Computed values

Compound  Symmetry  Case  Functional  Remark  Result  experimental value
CoNiGeSi  P4mm  -  LDA  without LO-TO splitting  highest-frequency Γ mode without LO–TO splitting 383 1/cm  -
Cd2ZnS3  C2  (100) surface, 12.0 Å film  PBEsol  -  electron affinity χ 4.34 eV  -
monoclinic ZnHg3Se2S2  Pm, no. 6  -  Stillinger-Weber (force field)  -  bulk modulus K 64 GPa  -
orthorhombic iron oxychloride (FeOCl)  Pmmn, no. 59  sheet, 1L  r2SCAN  not the ground state  electron affinity χ 6.43 eV  -
trigonal SnGe2Se2Te  P3m1, no. 156  -  PET-OMAD-S (machine-learned potential)  -  V/N 24.7 A^3/atom  -
SiGe3C2O2S2  P1  -  MACE-MPA-0 (machine-learned potential)  -  V/N 17.3 A^3/atom  -
TiPdSi2  Pmc21  (010) surface, 14.3 Å film  AM05  -  D(E) averaged from about 0.2 eV below to about 0.2 eV above E_F 0.592 states/eV per atom  -
NaNbO3  R3c  -  PBE  -  cell length a 5.547 angstrom; c lattice constant 13.92 angstrom  a = 5.486, c = 13.73 Å (84 K, diffraction)